Computed values

## rhombohedral Sc2RuZn3 (#166)
r2SCAN results
mean atomic volume: 16.2 Å^3/atom

## tetragonal Ca6As3O2 (#139)
r2SCAN results
mean atomic volume: 22.4 Å^3/atom

## monoclinic Ca3Co2O6 (#15)
r²SCAN+U results
mean atomic volume: 11.2 Å^3/atom

## Tl2ZrI2Br4 (C2/m)
r²SCAN+rVV10 results
mean atomic volume: 34.4 Å^3/atom

## orthorhombic BaMgAgGa2 (#44)
r2SCAN results
mean atomic volume: 24.1 Å^3/atom

## hexagonal Ti3FePd2Al3 (#189)
r2SCAN results
mean atomic volume: 15.0 Å^3/atom

## CoInSn2Te (P4/mmm)
r²SCAN+rVV10 results
mean atomic volume: 24.2 Å^3/atom

## monoclinic Ta6Mo2Rh (#12)
r2SCAN results
mean atomic volume: 16.9 Å^3/atom

## phase III TlNO3
r2SCAN results
mean atomic volume: 15.1 Å^3/atom
lab value: volume 15.61 Å³/atom (300 K, diffraction)

## tetragonal Sr2Ag3Sn4Ge (#115)
r2SCAN results
mean atomic volume: 25.8 Å^3/atom

## tetragonal Hf5TaSi4 (#83)
r2SCAN results
mean atomic volume: 17.5 Å^3/atom

## UCl4F (I4/m)
r²SCAN+rVV10 results
mean atomic volume: 27.4 Å^3/atom

## Sc5Te6 (C2/m)
r²SCAN+rVV10 results
mean atomic volume: 26.9 Å^3/atom

## PbMgCdF6 (P-31c)
r2SCAN results
mean atomic volume: 15.3 Å^3/atom

## tetragonal AgBS2O8 (#130)
r2SCAN results
mean atomic volume: 11.5 Å^3/atom

## orthorhombic Y2NiPd (#26)
r2SCAN results
mean atomic volume: 21.2 Å^3/atom

## tetragonal Y2CoAuC (#123)
r2SCAN results
mean atomic volume: 18.2 Å^3/atom

## Ac4RhIr2 (C2/m)
r2SCAN results
mean atomic volume: 31.7 Å^3/atom

## EuPtGa (Pnma)
r2SCAN results
mean atomic volume: 20.7 Å^3/atom

## hexagonal NbFeGa (#189)
r2SCAN results
mean atomic volume: 14.5 Å^3/atom

## monoclinic CuNb2O6 (#12)
r2SCAN results
mean atomic volume: 12.1 Å^3/atom
lab value: CuNb2O6 (Pbcn): volume 11.26 Å³/atom (diffraction)

## monoclinic Ba2AuIn3 (#8)
r2SCAN results
mean atomic volume: 31.1 Å^3/atom

## monoclinic C2H2N4O3 (#14)
r²SCAN+rVV10 results
mean atomic volume: 9.8 Å^3/atom
lab value: volume 10.20 Å³/atom (100 K, diffraction)

## orthorhombic LaInAl (#62)
r2SCAN results
mean atomic volume: 26.2 Å^3/atom

## Bi2ZnCrO6 (P1)
r²SCAN+U results
mean atomic volume: 12.7 Å^3/atom

## orthorhombic Pd8AuAl2 (#71)
r2SCAN results
mean atomic volume: 15.2 Å^3/atom

## orthorhombic W2Ni3Si (#38)
r2SCAN results
mean atomic volume: 12.0 Å^3/atom

## trigonal Ce2PCl2 (#164)
r²SCAN+rVV10 results
mean atomic volume: 27.7 Å^3/atom

## orthorhombic Cu2Au3Zn4 (#71)
r2SCAN results
mean atomic volume: 14.9 Å^3/atom

## tetragonal SmPd2Ge2 (#139)
r2SCAN results
mean atomic volume: 18.6 Å^3/atom

## orthorhombic V2Rh3Ge (#65)
r2SCAN results
mean atomic volume: 13.7 Å^3/atom

## monoclinic Cs2CeBr4Cl2 (#12)
r²SCAN+rVV10 results
mean atomic volume: 35.0 Å^3/atom